DFT results

Formula	Space group	Case	Functional	Remark	Result	experiment
rhombohedral Ba2O6PbSn	R3, rhombohedral	-	PBEsol	-	mean electronic relative permittivity 4.559; long-wavelength refractive index (mean over directions) 2.135; birefringence (extraordinary less ordinary index) -0.146	-
anatase TiO2	I41/amd	+4.5% shear strain between [001] and [100]	PBEsol	-	mean electronic relative permittivity 6.665; long-wavelength refractive index (mean over directions) 2.582	unstrained TiO2 (anatase, I41/amd): electronic permittivity 6.25 (at 600 nm), refractive index 2.52 (mean index)
Be2ZnCdSe4	I-4	-	r²SCAN+D4	-	mean electronic relative permittivity 6.081; long-wavelength refractive index (mean over directions) 2.466; birefringence (extraordinary less ordinary index) -0.065	-
CsPbBiI6	P312	-	PBEsol+D3(BJ)	-	mean electronic relative permittivity 4.239; long-wavelength refractive index (mean over directions) 2.059; birefringence (extraordinary less ordinary index) -0.309	-
hexagonal yttrium fluorosulfide	P-6m2, hexagonal	-	PBEsol	-	mean electronic relative permittivity 5.952; long-wavelength refractive index (mean over directions) 2.440; birefringence (extraordinary less ordinary index) 0.015	-
α-zinc diphosphide	-	+3% biaxial (001) strain at constant perpendicular cell length	r²SCAN+D3(BJ)	-	mean electronic relative permittivity 8.977; long-wavelength refractive index (mean over directions) 2.996	unstrained ZnP2 (P41212): refractive index 3.28 (single crystal, at 632.8 nm, in the basal plane, 293 K)
Ga2SiTe	I-42d	+2% uniaxial strain along [001], other dimensions held	r²SCAN	doubtful	mean electronic relative permittivity 12.47; long-wavelength refractive index (mean over directions) 3.531	-
hexagonal lithium iodide	P63/mmc, hexagonal	-	PBEsol	-	mean electronic relative permittivity 3.510; long-wavelength refractive index (mean over directions) 1.874; birefringence (extraordinary less ordinary index) 0.129	LiI (Fm-3m): electronic permittivity 3.89 (low temperature), refractive index 1.96 (at 470 nm, Eu-activated)